DFT results

formula	symmetry	theory	result	experiment
DyCuGe	P63mc	SCAN	formation enthalpy -0.78 eV/atom	-
FeAl	Pm-3m	HSEsol	atomic volume 13.1 Å^3/atom	volume 12.32 Å³/atom (diffraction)
InZrPd2	Fm-3m, #225	PET-OMATPES (a learned potential that was trained on r2SCAN), at its own relaxed structure and not DFT's	formation enthalpy -0.76 eV/atom	-
Ti2CS MAX phase	-	DFT (PBEsol)	formation enthalpy -1.38 eV/atom	-